How well do first-principles methods describe C11H17NO3 (P1)?

### Volume
| source | value | notes |
|---|---|---|
| r2SCAN+D3(BJ) | 8.382 Å³/atom | calculated |
| r2SCAN+D4 | 8.456 Å³/atom | calculated |
| rVV10 | 8.294 Å³/atom | calculated |
| r2SCAN+rVV10 | 8.3 Å³/atom | calculated |
| HSE06+D3 | 8.491 Å³/atom | calculated |
| lab | 8.79 Å³/atom | 150 K, diffraction |